With PBE+D3(BJ), we obtain for trigonal Ag2ZnSiSe4 [P-3m1] a lattice parameter along the a axis of 3.638 Å, a lattice parameter c of 15.55 Å, a ρ_calc of 5.825 g/cm³ and an average nearest-neighbor distance of 2.480 Å.

With PBEsol, we obtain for niningerite (magnesium sulfide) a lattice parameter along the a axis of 5.180 Å, a ρ_calc of 2.694 g/cm³, an average nearest-neighbor distance of 2.590 Å and a smallest separation between any magnesium atom and another atom of 2.590 Å. Experimentally, MgS (Fm-3m) has a = 5.19 Å (cF8) and a density of 2.68 g/cm³ (pycnometry).

With PBEsol, we obtain for NbWCo6 [P-6m2] a lattice parameter along the a axis of 5.066 Å, a lattice parameter c of 4.062 Å, a ρ_calc of 11.59 g/cm³, an average nearest-neighbor distance of 2.452 Å, a d_min(Nb–first shell) of 2.534 Å and a maximum distance from Nb to its first-shell neighbors of 2.548 Å.

With r²SCAN, we obtain for tetragonal GeSb2Se2Te2 [I-4m2] (at 4 GPa) a lattice parameter along the a axis of 5.808 Å, a lattice parameter c of 11.03 Å, a ρ_calc of 6.512 g/cm³, an average nearest-neighbor distance of 2.811 Å, a d_min(Se–first shell) of 2.711 Å and a maximum distance from Se to its first-shell neighbors of 2.904 Å.

With PBEsol, we obtain for monoclinic Cd2SeTe [Cm] a lattice parameter along the a axis of 23.08 Å, a b-axis lattice constant of 4.452 Å, a lattice parameter c of 7.269 Å, a ρ_calc of 5.754 g/cm³, an average nearest-neighbor distance of 2.694 Å and an angle between the a and c axes of the conventional cell of 90.01 deg.

With PBE, we obtain for orthorhombic Ba4HfZrTi2O12 [Amm2] a lattice parameter along the a axis of 8.165 Å, a b-axis lattice constant of 8.265 Å, a lattice parameter c of 8.416 Å, a ρ_calc of 6.472 g/cm³, an average nearest-neighbor distance of 2.149 Å and a d_min(Zr–first shell) of 2.070 Å.

With PBEsol, we obtain for cubic Sc2Sn2O7 [Fd-3m] (at 6 GPa) a lattice parameter along the a axis of 9.982 Å, a ρ_calc of 5.868 g/cm³, an average nearest-neighbor distance of 2.058 Å, a d_min(O–first shell) of 2.019 Å, a maximum distance from O to its first-shell neighbors of 2.161 Å and a relative change in volume ΔV/V0 of -2.977 %.

Calculations on A15 Mo3Pt [Pm-3n] (-1% biaxial strain in the (111) plane) with PBE yield a lattice parameter along the a axis of 5.001 Å, a ρ_calc of 12.83 g/cm³, an average nearest-neighbor distance of 2.573 Å, a d_min(Pt–first shell) of 2.791 Å, a maximum distance from Pt to its first-shell neighbors of 2.801 Å and a lattice strain perpendicular to the (111) planes of 1.480 %. Measurements on unstrained Mo3Pt (Pm-3n) find a = 4.987 Å (diffraction).

With r2SCAN+D3(BJ), we obtain for orthorhombic AlB7N8 [Pmm2] a lattice parameter along the a axis of 2.570 Å, a b-axis lattice constant of 12.95 Å, a lattice parameter c of 4.517 Å, a ρ_calc of 2.372 g/cm³ and an average nearest-neighbor distance of 1.473 Å.

Calculations on tetragonal CsAu4Se3 [P4/mmm] with LDA yield a lattice parameter along the a axis of 4.176 Å, a lattice parameter c of 10.63 Å, a ρ_calc of 10.37 g/cm³ and an average nearest-neighbor distance of 2.737 Å.

With r²SCAN, we obtain for TiNbGe2 [Cmmm] (at 5 GPa) a lattice parameter along the a axis of 3.615 Å, a b-axis lattice constant of 4.658 Å, a lattice parameter c of 7.530 Å, a ρ_calc of 7.491 g/cm³ and an average nearest-neighbor distance of 2.590 Å.

With PBE, we obtain for cubic W3FeCo2C [Fd-3m] a lattice parameter along the a axis of 11.09 Å.